First-principles data

crystal  space group  functional  remark  result  lab value
zvyagintsevite (Pd3Pb)  -  DFT (r2SCAN)  -  cell parameter a 4.071 Å  a = 4.01 Å (L1_2 (AuCu3 type))
filled skutterudite LaRu4Sb12  -  revPBE+D3  -  cell parameter a 9.223 Å  a = 9.278 Å (filled skutterudite)
LiSrAlF6  P-31c  revPBE  -  cell parameter a 5.243 Å; unit-cell parameter c 10.453 Å  a = 5.084, c = 10.21 Å (LiCaAlF6 type)
CrSi  P213  AM05  -  cell parameter a 4.541 Å  a = 4.629 Å (cubic B20, X-ray diffraction)
B2 TmZn  -  SCAN  -  cell parameter a 3.472 Å  a = 3.51 Å
LuSi  Cmcm  HSEsol  -  cell parameter a 4.120 Å; lattice parameter b 10.201 Å; unit-cell parameter c 3.735 Å  a = 4.15, c = 3.75 Å (on the paper's own axes)
InPS4  I-4  MS2  -  cell parameter a 5.802 Å; unit-cell parameter c 8.930 Å  a = 5.59 Å (tetragonal)
AlB2-type MgB2  P6/mmm  DFT (r2SCAN)  -  cell parameter a 3.067 Å; unit-cell parameter c 3.502 Å  a = 3.083, c = 3.521 Å (AlB2 type)
Cs3Bi2Br9  P-3m1  revPBE  -  cell parameter a 8.521 Å; unit-cell parameter c 10.473 Å  a = 7.956, c = 9.841 Å (powder XRD)
EuZnGeS4  Fddd  r2SCAN0  -  cell parameter a 12.193 Å; lattice parameter b 20.646 Å; unit-cell parameter c 20.718 Å  a = 12.234, b = 20.398, c = 20.682 Å (296 K, diffraction, on the paper's own axes)
β′-CuZn  -  HSEsol  -  cell parameter a 2.921 Å  a = 2.946 Å (CsCl type)
BaSn5  P6/mmm  MS2  -  cell parameter a 5.422 Å; unit-cell parameter c 7.098 Å  a = 5.37, c = 7.097 Å (hexagonal, single crystal, 300 K, single-crystal X-ray diffraction)
half-Heusler ErPdBi  -  vdW-DF2  -  cell parameter a 6.890 Å  a = 6.595 Å (300 K, powder X-ray diffraction)
Mo5Ge3  P63/mcm  B3LYP  -  cell parameter a 7.505 Å; unit-cell parameter c 5.141 Å  -
CsIO3  R3m  hybrid DFT (HSE06)  -  cell parameter a 6.700 Å; unit-cell parameter c 8.235 Å  a = 6.605 Å
pyrochlore Nd2Zr2O7  -  DFT (LDA)  -  cell parameter a 10.560 Å  a = 10.678 Å (pyrochlore)
MgBr2  P-3m1  vdW-DF-cx  -  cell parameter a 3.838 Å; unit-cell parameter c 6.321 Å  a = 3.81, c = 6.26 Å (CdI2 type)
orthorhombic perovskite NdScO3  -  AM05  -  cell parameter a 5.771 Å; lattice parameter b 7.986 Å; unit-cell parameter c 5.548 Å  a = 5.777, b = 8.005, c = 5.577 Å (diffraction, on the paper's own axes)
AgPd(IO3)3  P-1  DFT-PBEsol  it relaxed far from the starting structure  cell parameter a 7.106 Å; lattice parameter b 8.825 Å; unit-cell parameter c 7.738 Å; α 66.37 °; unit-cell angle β 85.74 °; angle between the a and b axes 91.73 °  -
Zr5Ge3  P63/mcm  DFT-PBEsol  -  cell parameter a 8.016 Å  a = 8.049, c = 5.613 Å (hexagonal Mn5Si3-type, powder, XRD Rietveld refinement)
NdAlGe  I41md  DFT (r2SCAN)  -  cell parameter a 4.267 Å; unit-cell parameter c 14.663 Å  a = 4.224, c = 14.624 Å (tetragonal LaPtSi type, 4.8 K, single crystal neutron diffraction)
orthorhombic SiP  Cmc21  revTPSS  -  cell parameter a 3.503 Å; lattice parameter b 20.349 Å; unit-cell parameter c 14.834 Å  a = 3.526, b = 20.563, c = 13.666 Å (293 K, diffraction, on the paper's own axes)
Cu2CoSnS4  I-42m  AM05  -  cell parameter a 5.324 Å; unit-cell parameter c 10.553 Å  a = 5.399 Å (tetragonal)
EuIn2As2  P63/mmc  r2SCAN+D3  -  cell parameter a 4.214 Å; unit-cell parameter c 17.763 Å  a = 4.207, c = 17.849 Å (hexagonal, single crystal, 150 K, single-crystal X-ray diffraction)